First-principles data

BEEF-vdW predicts that Sr2P2O7 (C2/m) has a mean atomic volume of 15.3 A^3/atom. Experimentally, Sr2P2O7 (Pna21) has a volume of 14.42 Å³/atom (diffraction).
rev-vdW-DF2 gives SnZnS2 (R3m) (+0.75% biaxial strain in the (0001) plane) a mean atomic volume of 24.9 A^3/atom.
PET-OMAD-S (machine-learned potential) gives CaSnSe2 (#166) a bulk modulus B0 of 51 GPa.
PBEsol predicts that BaRuAs2 (#166) has a frequency of the lowest Γ-point optical mode (negative values denote imaginary frequencies) of 71.87 cm^-1, a phonon-induced electrical resistivity parallel to the basal plane at room temperature of 36.03 μΩ-cm, an e-ph resistivity at room temperature (I ∥ c) of 185.2 μΩ-cm, a λep of 0.516 and an electron mean free path λ (300 K) of 4.513 nm.
PBEsol gives Al2O3 (R3m) (+2.4% biaxial strain in the (10-10) plane) a strain-induced change in total energy of 10.81 meV per atom and an average in-plane stress (tensile positive) of 7.757 GPa.
HSE06 gives PtSb2 (Fm-3m) a calculated energy gap of 0.00 eV. In experiments on PtSb2 (pyrite, Pa-3), the band gap is 0.11 eV (little temperature dependence up to room temperature).
r2SCAN predicts that stannite Cu2HgGeS4 has a mean atomic volume of 19.9 A^3/atom. Experimentally, it has a volume of 19.84 Å³/atom (diffraction).
MS2 predicts that BaPtSe6 (#2) has a directionally averaged hole effective mass (harmonic mean) of 0.923 m_e.
r2SCAN gives NiCo3 (#47) a magnetic moment of 1.57 Bohr magnetons per atom.
TM gives Mg3MoP4 (#31) (uniaxially strained by -1% along [100]) a mean atomic volume of 23.2 A^3/atom.
HSE06 gives TiRu2RhAl2 (Cmmm) a bulk modulus B0 of 230 GPa.
LDA gives MgZrRuRh (#216) a mean atomic volume of 15.4 A^3/atom.
SevenNet-0 (machine-learned potential) gives ZrNiSi (C2/m) a heat of formation of -0.85 eV/atom.
DSH predicts that Sr2Bi2S5 (C2/m) has a calculated energy gap of 2.33 eV.
r2SCAN predicts that Hg2STe (#115) (+1% isotropic strain within the (001) plane) has a lattice parameter a of 4.478 Å, a unit-cell edge length c of 6.132 Å, a theoretical density of 7.575 g/cc, a mean NN distance of 2.669 Å, a d_min(Hg–first shell) of 2.621 Å and a longest Hg bond length in the first coordination shell of 2.813 Å.
HSE06 predicts that TlSbTe2 (#160) has a mean atomic volume of 34.5 A^3/atom. When TlSbTe2 (R-3m) is measured, the volume is 32.93 Å³/atom (diffraction).